Computed values

Calculations on orthorhombic Pt₃Pd₃Ge₂ (Pmmm) with r²SCAN yield an average volume per atom of 15.0 Å³/atom.
With r²SCAN, we obtain for trigonal Ga₂Pt₂YSr (P3̄m1) an average volume per atom of 22.0 Å³/atom.
With r²SCAN+rVV10, we obtain for monoclinic ScBa₃Sb₃ (P2₁/c) an average volume per atom of 40.6 Å³/atom.
Calculations on orthorhombic HgTl₂Cl₄ (Pbam) with r²SCAN+rVV10 yield an average volume per atom of 28.8 Å³/atom.
Calculations on VPdCu (P4/nmm) with r²SCAN yield an average volume per atom of 13.3 Å³/atom.
Calculations on monoclinic C₁₂H₇N₃OS (Cc) with r²SCAN+rVV10 yield an average volume per atom of 11.0 Å³/atom. When it is measured, the volume is 11.79 Å³/atom (298 K, diffraction).
Calculations on Ba2Pt3Ge5 (Ibam) with r²SCAN yield an average volume per atom of 21.2 Å³/atom.
With r²SCAN+rVV10, we obtain for trigonal Zr₃I₂Br₄ (P3m1) an average volume per atom of 27.5 Å³/atom.
Calculations on tetragonal Sn₄Au₃PdLa₂ (P4̄m2) with r²SCAN yield an average volume per atom of 24.1 Å³/atom.
With r²SCAN, we obtain for tetragonal Pt₉Pd₂Mn (P4/mmm) an average volume per atom of 15.1 Å³/atom.
With r²SCAN, we obtain for cubic CuNiMgY (F4̄3m) an average volume per atom of 17.4 Å³/atom.
Calculations on orthorhombic C₁₈H₁₀N₂S₂ (Pmn2₁) with r²SCAN+rVV10 yield an average volume per atom of 10.4 Å³/atom.
Calculations on monoclinic C₁₆H₂₀S₂Si₂ (P2₁/c) with r²SCAN+rVV10 yield an average volume per atom of 10.6 Å³/atom.
With r²SCAN+rVV10, we obtain for monoclinic SnUTl₂Se₄ (P2/m) an average volume per atom of 29.6 Å³/atom.
With r²SCAN+rVV10, we obtain for monoclinic Np₂LaTl₃Se₆ (C2/m) an average volume per atom of 30.6 Å³/atom.
Calculations on tetragonal Bi₂In₉Mg (P4/mmm) with r²SCAN yield an average volume per atom of 27.1 Å³/atom.
Calculations on tetragonal In₃Pt₄CaBa₂ (P4̄m2) with r²SCAN yield an average volume per atom of 25.3 Å³/atom.
Calculations on monoclinic Sn₃La₅N (C2/m) with r²SCAN yield an average volume per atom of 29.7 Å³/atom.
Calculations on LaNiIO6 (P312) with r²SCAN yield an average volume per atom of 13.4 Å³/atom.
With r²SCAN, we obtain for orthorhombic Cu₆Sc₅Y (Immm) an average volume per atom of 17.6 Å³/atom.
Calculations on monoclinic VMnTlF₆ (C2) with r²SCAN+U yield an average volume per atom of 17.2 Å³/atom.
With r²SCAN, we obtain for LaYPd2 (Amm2) an average volume per atom of 23.9 Å³/atom.
Calculations on hexagonal GaSc₄N₂S (P6̄m2) with r²SCAN yield an average volume per atom of 15.1 Å³/atom.
With r²SCAN, we obtain for tetragonal AuRbH₂ (I4/mcm) an average volume per atom of 19.5 Å³/atom.